MgO2 (Pa-3), +1% biaxial strain in the (110) plane by PBEsol → calculated smallest direct gap 4.031 eV; vs lab value: MgO2 (Pa-3): optical gap 4.41 eV (nanostructure, UV-Vis absorption)